Computed values

HfSn2GeO8 (Imm2); r2SCAN; lattice constant a 6.633 Å; lattice parameter b 6.662 Å; c 6.258 Å
TaNbAsP (Imm2), (100) facet, 10.1-Å-thick slab; PBEsol; E_vac − E_F 4.75 eV
HfSiO4 (Cmmm), (010) surface, 6.5 Å film; HSE06@PBE; calculated E_g^dir 3.997 eV
CoMnP2 (Pmn21), (010) facet, 10.2-Å-thick slab; PET-OMat-S (machine-learned potential); surface formation energy 2.23 J m-2
TiPdSi2 (P21/m), Sn_Si defect (9-fold site), 25% Sn-doped; PBE; lattice constant a 4.963 Å; lattice parameter b 3.693 Å; c 7.297 Å; doped-site bond distance d_avg, averaged over the 9 nearest neighbours 2.904 Å; change in cell volume per atom 8.122 %
SnO2 (P3121), (0001) facet, 8.3-Å-thick slab; HSE06@PBE; calculated E_g^dir 3.427 eV [experiment: bulk SnO2 (P42/mnm): band gap 3.59 eV]
HfTiSe4, two-dimensional structure; HSE06; calculated max. energy gap near E_F 0.656 eV; calculated E_LUMO − E_HOMO 0.656 eV
IrCoNiSi6 (I4mm), (100) surface, 5.8 Å film; PBE; surface formation energy 1.42 J m-2
PtSTe (P3m1); PET-MAD-S 1.6 (machine-learned potential) (remark: doubtful: it relaxed to a cell whose proportions differ from the given one's by over 8%); E_form -0.42 eV per atom
hexagonal close-packed Ti, (11-20) facet, 8.8-Å-thick slab; PET-OMAD-S (machine-learned potential); surface formation energy 2.00 J m-2 [experiment: Ti (P63/mmc): mean surface energy 1.7 J/m²]
Ta7NbC8 (C2/m), neutral Ta vacancy (site 1 of 4), 32-atom cell, from the pure elements; PBE; E_form 4.17 eV
CdHgZn2S4 (P3m1); PET-OMat-S (machine-learned potential); lowest Γ-point phonon frequency excluding acoustic modes (imaginary reported as negative) 28.08 1/cm